{"formula": "TiW3", "sg": "Ama2", "xc": "EAM (force field)", "V/N [A^3/atom]": 17.1}
{"formula": "SnSi4Ge5", "sg": "R3m", "xc": "DFT (PBE)", "V/N [A^3/atom]": 23.4}
{"formula": "cubic LaAlO3", "xc": "PBE+D3", "V/N [A^3/atom]": 10.9, "measured": "volume = 11.08 Å³/atom (diffraction)"}
{"formula": "Mg6CdS7", "sg": "R-3m", "xc": "MACE-MPA-0 (machine-learned potential)", "V/N [A^3/atom]": 18.2}
{"formula": "HgZnSe2", "sg": "P3m1", "case": "P = 1.5 GPa", "xc": "DFT (PBE)", "V/N [A^3/atom]": 26.3}
{"formula": "Na5Cl3Br2", "sg": "Immm", "xc": "PET-OMat-S (machine-learned potential)", "V/N [A^3/atom]": 24.9}
{"formula": "TiAl", "sg": "P-6m2", "xc": "AM05", "V/N [A^3/atom]": 16.2}
{"formula": "CuY3S3TeSe", "sg": "P-6", "xc": "DFT (PBEsol)", "V/N [A^3/atom]": 34.4}
{"formula": "TaC", "sg": "P63mc", "xc": "PET-OMat-S (machine-learned potential)", "V/N [A^3/atom]": 14.1, "measured": "TaC (Fm-3m): volume = 11.04 Å³/atom (diffraction)"}
{"formula": "Sr2PtTeO6", "sg": "I4/m", "xc": "MACE-MPA-0 (machine-learned potential)", "V/N [A^3/atom]": 14.0}
{"formula": "Ni3Cu3Sn2", "sg": "R-3m", "xc": "DFT (PBE)", "V/N [A^3/atom]": 13.8}
{"formula": "γ′-Ni3Al", "sg": "Pm-3m", "xc": "DFT (PBE)", "V/N [A^3/atom]": 11.3}
{"formula": "PbSnF4", "sg": "C2221", "case": "+1% (010) biaxial strain", "xc": "PET-OMAD-S (machine-learned potential)", "V/N [A^3/atom]": 17.9}
{"formula": "CdHg4S5", "sg": "Imm2", "xc": "DFT (PBEsol)", "V/N [A^3/atom]": 25.4}
{"formula": "GaAl2AsSb2", "sg": "Imm2", "case": "P = 6 GPa", "xc": "MACE-MPA-0 (machine-learned potential)", "V/N [A^3/atom]": 25.3}
{"formula": "TiSiC2", "sg": "P63mc", "xc": "DFT (PBE)", "V/N [A^3/atom]": 11.8}